DFT-PBEsol predicts that ScSbSeTe₂ (space group P2₁/m, no. 11) (-3% biaxial strain in the (001) plane) has a directional harmonic mean hole mass ⟨1/mh*⟩⁻¹ of 0.552 m₀. DFT-r2SCAN gives TiTa5C6 (space group P-3m1) a computed energy gap of 0.0 eV. DFT-PBEsol predicts that Ti3Ta2Al11 (space group P4mm) has a unit cell dimension a of 3.888 Å, a c-axis lattice parameter of 16.54 Å, a ρ of 5.329 g/cm3, an average distance from each atom to its closest neighbor of 2.750 Å, a shortest Al–neighbor distance in the first coordination shell of 2.749 Å and a largest Al–ligand distance in the first coordination shell of 2.890 Å. DFT-PBEsol gives Mg₃Si₂GeAs₆ (space group P31m, no. 157) a mean atomic volume of 24 Å³ per atom. Stillinger-Weber (force field) predicts that zincblende mercury selenide (space group F4̄3m, no. 216) (-0.75% biaxial strain in the (001) plane) has an energy difference ΔE with respect to the unstrained lattice of 0.622 meV/atom and a direction-averaged in-plane stress σip (positive for tension) of -0.475 GPa. DFT (LDA) gives lithium bismuthide (space group Fm3̄m, no. 225) (at 2 GPa) a directional harmonic mean hole mass ⟨1/mh*⟩⁻¹ of 0.207 m₀. DFT-PBE predicts that MnFe2 (space group P-3m1) (-0.75% biaxial strain in the (10-10) plane) has a mean atomic volume of 11 Å³ per atom. DFT-PBEsol predicts that CuAl₃ (space group P4/mmm, no. 123) has a density of states N(E) averaged over approximately EF ± 0.2 eV of 0.295 states/eV per atom, a shear modulus (VRH average) of 52.91 GPa, a Young's modulus (Voigt–Reuss–Hill average) of 134.6 GPa, an energy difference ΔE with respect to the C2/m phase of -48.04 meV/atom, a ν (Hill average) of 0.272 and a polycrystalline P-wave velocity of 6.437 km/s. PET-OMat-S (machine-learned potential) gives Si₉Ge₃N₁₆ (space group P1, no. 1) a shear modulus (VRH average) of 119.6 GPa, a Young's modulus (Voigt–Reuss–Hill average) of 299.8 GPa, a ν (Hill average) of 0.253, a polycrystalline P-wave velocity of 9.905 km/s, an aggregate shear-wave velocity VS of 5.694 km/s and a Debye temperature (elastic) of 842.3 K. PET-OMat-S (machine-learned potential) gives Mn₄Ir₃RhSi₄ (space group Pm, no. 6) (-1.6% uniaxial strain along [010]) an energy difference ΔE with respect to the unstrained lattice of 2.130 meV/atom and a uniaxial stress (+ tensile, − compressive) of -2.945 GPa. rigid-ion Morse (force field) gives calcium zirconate (space group Cm, no. 8) (-2.4% biaxial strain in the (010) plane) (remark: doubtful: it relaxed to a cell whose proportions differ from the given one's by over 8%) an energy difference ΔE with respect to the unstrained lattice of 10.56 meV/atom and a direction-averaged in-plane stress σip (positive for tension) of -5.242 GPa. SCC-DFTB (tight binding) gives 4H-silver (-0.75% uniaxial strain along [1-100]) a mean atomic volume of 19 Å³ per atom. In the lab, unstrained Ag (P63/mmc) shows a volume of 18.04 Å³/atom (diffraction). PET-OMat-S (machine-learned potential) gives Pb₇S₄Se₃ (space group R3m, no. 160) (remark: without LO-TO splitting) a highest-frequency Γ mode without LO–TO splitting of 218 cm^-1. DFT-PBEsol predicts that PbZn₂SeTe₂ (space group Imm2, no. 44) has a formation energy of -0.3 eV per atom. PBE+D3(BJ) gives As₂Te₂ClI (space group P3m1, no. 156) a compression modulus of 29 GPa. r2SCANh gives AgScF₄ (space group P4/mmm, no. 123) a computed energy gap of 3.9 eV. DFT-PBE predicts that Zr₂TiO₆ (space group P3̄m1, no. 164) (at 3 GPa) has a unit cell dimension a of 3.565 Å, a c-axis lattice parameter of 8.568 Å, a ρ of 5.747 g/cm3, an average distance from each atom to its closest neighbor of 2.121 Å, a shortest Zr–neighbor distance in the first coordination shell of 2.167 Å and a largest Zr–ligand distance in the first coordination shell of 2.262 Å. DFT-PBE predicts that Au2InSnSb2 (space group R3m) has a mean atomic volume of 26 Å³ per atom. MACE-MPA-0 (machine-learned potential) predicts that antiperovskite Ca₃SnO has a compression modulus of 61 GPa. rev-vdW-DF2 gives ZnPbO₂ (space group P4mm, no. 99) a mean atomic volume of 16 Å³ per atom. PBE+U predicts that BaCuZrO4 (space group I4mm) (at 8 GPa) has a computed energy gap of 0.0 eV. rev-vdW-DF2 predicts that Ge2SbGaTe5 (space group P3m1) has a mean atomic volume of 28 Å³ per atom. DFT (LDA) predicts that LaNbS₄ (space group Cm, no. 8) (at 0.5 GPa) (remark: doubtful) has a density of states N(E) averaged over approximately EF ± 0.2 eV of 0.367 states/eV per atom. rev-vdW-DF2 predicts that Na₂BaMgPNO₈ (space group P3, no. 143) (+3.6% uniaxial strain along [11-20], other dimensions held) (remark: doubtful) has a directional harmonic mean hole mass ⟨1/mh*⟩⁻¹ of 3.593 m₀. PBE+D3(BJ) predicts that Al₂SeS (space group P3m1, no. 156) has a conduction-band effective mass of 0.53 m₀. DFT-PBE predicts that Sr2Hf2SiCl5 (space group Immm) (remark: doubtful) has a density of states N(E) averaged over approximately EF ± 0.2 eV of 0.242 states/eV per atom. PBE+D3(BJ) predicts that indium monosulfide (space group C2/m, no. 12) (+1% biaxial strain in the (001) plane) (remark: without LO-TO splitting) has a highest-frequency Γ mode without LO–TO splitting of 286 cm^-1. Measurements on unstrained InS (Pnnm) find a highest zone-centre phonon of 317.6 cm⁻¹ (single crystal, 300 K, Raman scattering). DFT-PBE gives VWB₄ (space group P6̄m2, no. 187) a ρ of 8.729 g/cm3, an average distance from each atom to its closest neighbor of 1.906 Å, a unit cell dimension a of 2.981 Å, a c-axis lattice parameter of 13.75 Å and an average V-site bond length (10 nearest neighbors) of 2.271 Å. PET-MAD-S 1.6+D3(BJ) (machine-learned potential) predicts that Rb₂CaZnF₆ (space group P4/mmm, no. 123) has a formation energy of -3.3 eV per atom. HSE06@PBE predicts that KBaI₃ (space group R3̄, no. 148) has a computed minimum direct band gap of 5.019 eV. DFT-PBEsol gives PtNi₃Ge₂Si₂ (space group Amm2, no. 38) a mean atomic volume of 13 Å³ per atom. PBE+D3(BJ) gives In₈TeSSe₆ (space group R3m, no. 160) (-2% biaxial strain in the (0001) plane) a unit cell dimension a of 7.937 Å, a c-axis lattice parameter of 25.50 Å, a ρ of 5.557 g/cm3, an average distance from each atom to its closest neighbor of 2.629 Å, a shortest Te–neighbor distance in the first coordination shell of 2.801 Å and a largest Te–ligand distance in the first coordination shell of 2.801 Å.